DFT-r2SCAN gives Ag₅La (space group F-43m) an intrinsic resistivity at 300 K of 39.6 μΩ cm.

DFT-PBEsol predicts that Al₄InAuY (space group P4/mmm) (on the lattice of YRhInAl4) has an intrinsic resistivity at 300 K of 20.7 μΩ cm.

DFT-r2SCAN predicts that Ga₂V₃HfC₂ (space group P3m1) (on the lattice of HfV3Al2C2) has an intrinsic resistivity at 300 K of 37.1 μΩ cm.

DFT-r2SCAN predicts that TaTiV2N4 (space group Pmm2) has an intrinsic resistivity at 300 K of 49.2 μΩ cm.

DFT-PBEsol gives GaPtBa (space group P-6m2) an intrinsic resistivity at 300 K of 38.2 μΩ cm.

DFT-r2SCAN predicts that MgZnIn (space group F-43m) (on the lattice of MgAuIn) has an intrinsic resistivity at 300 K of 7.0 μΩ cm.

DFT-r2SCAN predicts that ZnCo₂HfGe₂ (space group P-3m1) has an intrinsic resistivity at 300 K of 48.4 μΩ cm.

DFT-PBEsol gives GaV₃C₂ (space group P6₃/mmc) an intrinsic resistivity at 300 K of 23.7 μΩ cm.

DFT-PBEsol predicts that NbTa₄TiC₆ (space group P3m1) has an intrinsic resistivity at 300 K of 18.7 μΩ cm.

DFT-PBEsol gives Au2SiSb (space group R3m) (on the lattice of Au2GaSb) an intrinsic resistivity at 300 K of 30.5 μΩ cm.

DFT-r2SCAN predicts that V₃P (space group Pm-3n) has an intrinsic resistivity at 300 K of 53.8 μΩ cm.

DFT-r2SCAN gives TaMo2CN2 (space group Cm) an intrinsic resistivity at 300 K of 24.9 μΩ cm.

DFT-PBEsol predicts that Ni₃PdSi₄ (space group Amm2) (+1% biaxial strain in the (100) plane) has an intrinsic resistivity at 300 K of 12.8 μΩ cm.

DFT-PBEsol predicts that Ti₃C₂Ge MAX phase (-1.6% biaxial strain in the (0001) plane) has an intrinsic resistivity at 300 K of 15.1 μΩ cm. As measured, unstrained Ti3C2Ge (P63/mmc) has a resistivity of 26 μΩ cm (295 K).

DFT-r2SCAN gives delta′-NbN (space group P63/mmc) (+1.6% uniaxial strain along [0001], other dimensions held) an intrinsic resistivity at 300 K of 20.9 μΩ cm. In experiments on unstrained NbN (phase not stated), the resistivity is 58 μΩ cm.

DFT-r2SCAN predicts that ZnPtBa₂ (space group Amm2) (on the lattice of Sr2PtZn) has an intrinsic resistivity at 300 K of 60.5 μΩ cm.

DFT-r2SCAN gives Cu₂YMg (space group P4/mmm) an intrinsic resistivity at 300 K of 18.2 μΩ cm.

DFT-r2SCAN predicts that Al₂RhRu₂Ta (space group P4mm) has an intrinsic resistivity at 300 K of 31.2 μΩ cm.

DFT-PBEsol predicts that ZrVW (space group P4/nmm) has an intrinsic resistivity at 300 K of 44.1 μΩ cm.

DFT-r2SCAN predicts that GaZrHf (space group P6₃/mmc) has an intrinsic resistivity at 300 K of 49.6 μΩ cm.

DFT-PBEsol predicts that PtGaSi (space group F-43m) (remark: doubtful: two programs disagree under PBEsol) has an intrinsic resistivity at 300 K of 14.5 μΩ cm.

DFT-PBEsol gives VZrSi (space group P4/nmm) an intrinsic resistivity at 300 K of 20.4 μΩ cm.

DFT-r2SCAN gives Mo₅Ta (space group P4/mmm) an intrinsic resistivity at 300 K of 5.6 μΩ cm.

DFT-r2SCAN gives Cu₂MgBa (space group R-3m) (on the lattice of BaMgAu2) an intrinsic resistivity at 300 K of 28.4 μΩ cm.

DFT-PBEsol gives TaW3N4 (space group Amm2) an intrinsic resistivity at 300 K of 30.4 μΩ cm.

DFT-PBEsol gives Mo₃TaTi₂ (space group P2/m) an intrinsic resistivity at 300 K of 22.4 μΩ cm.

DFT-PBEsol predicts that Ga₂Ni₄ZrY (space group P-6m2) has an intrinsic resistivity at 300 K of 23.7 μΩ cm.

DFT-r2SCAN predicts that MoP2 (space group C2/m) has an intrinsic resistivity at 300 K of 49.6 μΩ cm. As measured, MoP2 (orthorhombic Cmc21) has a resistivity of 25.78 μΩ cm (single crystal, 300 K, four-probe resistivity).

DFT-PBEsol predicts that Cu₄Mo (space group I4/m) has an intrinsic resistivity at 300 K of 43.7 μΩ cm.

DFT-PBEsol gives PdCa₂Ge (space group Amm2) an intrinsic resistivity at 300 K of 39.6 μΩ cm.

DFT-r2SCAN gives Zn₃Pt₂Rh (space group P4/mmm) an intrinsic resistivity at 300 K of 4.6 μΩ cm.

DFT-PBEsol predicts that Zr2Si (space group P-62m) has an intrinsic resistivity at 300 K of 49.0 μΩ cm. Experimentally, Zr2Si (tetragonal, I4/mcm) has a resistivity of 49.4 μΩ cm.